First-principles data

According to DFT (PBEsol), Ge1 O4 Si1 in P2$_1$, no. 4 (+0.8% biaxial strain parallel to (001)) has a calculated smallest direct gap of 4.126 eV.
At the DFT (PBE) level, anatase TiO2 in I41/amd (+2.4% biaxial strain in the (001) plane) shows a calculated smallest direct gap of 2.281 eV. Experimentally, unstrained TiO2 (anatase, I41/amd) has a smallest direct gap of 3.98 eV (experiment quoted from earlier work).
At the HSE06@PBE level, GeF2 in P212121 (-1.5% biaxial strain in the (100) plane) shows a calculated smallest direct gap of 5.610 eV.
At the DFT-LDA level, Al3 As1 P1 Sb1 in P3m1, no. 156 shows a calculated smallest direct gap of 0.768 eV.
At the GW (G0W0@PBE) level, fluorite-type barium fluoride shows a calculated smallest direct gap of 9.523 eV. As measured, it has a smallest direct gap of 11.0 eV (fluorite, single crystal, Γ15-Γ1 interband transition, above exciton peak, reflection spectra).
According to DFT (PBEsol), Al1 Li4 O6 Ta1 in Amm2, no. 38 has a calculated smallest direct gap of 3.634 eV.
According to PBE0@PBE, norsethite BaMgC$_2$O$_6$ in R$\bar{3}$c, no. 167 has a calculated smallest direct gap of 7.318 eV.
According to DFT (PBEsol), boron nitride in F$\bar{4}$3m, no. 216 has a calculated smallest direct gap of 8.813 eV. In experiments on BN (hexagonal (layered), P63/mmc), the smallest direct gap is 6.42 eV (film, 300 K, photocurrent excitation spectroscopy).
According to DFT (PBE), 2H-silver indium oxide in P6$_3$/mmc, no. 194 (-3% biaxial strain parallel to (0001)) has a calculated smallest direct gap of 0.880 eV. As measured, unstrained AgInO2 (3-layer polytype, R-3m) has a smallest direct gap of 3.0 eV (powder, diffuse reflectance).
According to HSE03, Ge1 Mg1 O8 V2 in Amm2, no. 38 (in the unit cell of MgSiV$_2$O$_8$) has a calculated smallest direct gap of 1.923 eV.
At the HSE06@PBE level, zinc indium selenide in I$\bar{4}$2m, no. 121 (in the unit cell of CdIn$_2$Se$_4$) shows a calculated smallest direct gap of 1.523 eV. When ZnIn2Se4 (I-42m) is measured, the band gap is 1.82 eV (film, 293 K, optical absorption).
According to HSE06 hybrid DFT, Al3 As2 P1 in P3m1, no. 156 has a calculated smallest direct gap of 3.049 eV.
At the HSE06@PBE level, B1 N2 Na3 in P2$_1$/c, no. 14 shows a calculated smallest direct gap of 3.036 eV.
According to GW (G0W0@LDA), ZrPtS4 in P2/m (+6.75% shear strain between [010] and [001]) has a calculated smallest direct gap of 1.402 eV.
At the TASK level, arsenic(III) selenide in C2/m, no. 12 shows a calculated smallest direct gap of 1.113 eV. When As2Se3 (phase not stated) is measured, the smallest direct gap is 2.2 eV (single crystal, optical absorption and photoconduction).
According to HSE06 hybrid DFT, rutile germanium oxide in P4$_2$/mnm, no. 136 has a calculated smallest direct gap of 3.531 eV. In experiments on it, the band gap is 4.68 eV (rutile).
At the DFT-LDA level, HfGeSi4N8 in R3m (-2% biaxial strain in the (10-10) plane) shows a calculated smallest direct gap of 1.366 eV.
According to r2SCAN meta-GGA, Sc3InN4 in Pm-3m has a calculated smallest direct gap of 1.112 eV.
According to GW (G0W0@LDA), B1 potassium fluoride (ε_[111] = +0.5%, uniaxial) has a calculated smallest direct gap of 10.17 eV. Experimentally, unstrained KF (rocksalt, Fm-3m) has a band gap of 10.7 eV.
At the GFN1-xTB (tight binding) level, alpha-silicon nitride in P31c, no. 159 (shear strain of +4.5% between the [1$\bar{1}$00] and [0001] directions) shows a calculated smallest direct gap of 5.100 eV. When unstrained Si3N4 (P31c) is measured, the optical gap is 5.6 eV (powder, diffuse reflectance edge).
At the HSE06@PBE level, ordered In0.1Ga0.1Al0.8P in #8 (in the unit cell of InGaAl8As10) shows a calculated smallest direct gap of 2.291 eV.
At the r2SCAN meta-GGA level, Al1 Ga1 In1 P3 in P3m1, no. 156 shows a calculated smallest direct gap of 1.509 eV.
According to WC, C1 O4 Si1 in Fmmm, no. 69 (under 6 GPa) has a calculated smallest direct gap of 4.484 eV.
According to r2SCAN meta-GGA, calcium nitride hydride in P$\bar{3}$m1, no. 164 (ε_[0001] = -2%, uniaxial) has a calculated smallest direct gap of 2.059 eV.
At the HSE06@PBE level, Li2BiNbO6 in R3 shows a calculated smallest direct gap of 3.020 eV.
According to r2SCAN meta-GGA, Br12 Cd1 Cs4 Pb3 in Im$\bar{3}$m, no. 229 (+2.4% biaxial strain parallel to (001)) has a calculated smallest direct gap of 2.818 eV.
According to DFT (PBEsol), As2 B3 Sb1 in P3m1, no. 156 (ε_[0001] = -2.4%, uniaxial) has a calculated smallest direct gap of 1.377 eV.
According to PBE0, O9 Pb3 Sn2 Zr1 in P$\bar{3}$m1, no. 164 has a calculated smallest direct gap of 4.753 eV.
According to HSE06@PBE, Ge3 O8 Si1 in C2, no. 5 (+0.8% biaxial strain parallel to (010)) has a calculated smallest direct gap of 5.486 eV.
According to DFT (PBEsol), Ge1 O4 Sn1 in I4$_1$/a, no. 88 has a calculated smallest direct gap of 0.894 eV.
According to rev-vdW-DF2, Br2 Ge3 I4 in P$\bar{3}$m1, no. 164 (-1% biaxial strain parallel to (0001)) has a calculated smallest direct gap of 1.271 eV.
At the HSE06@PBE level, Dion–Jacobson layered perovskite rubidium calcium niobate shows a calculated smallest direct gap of 4.051 eV.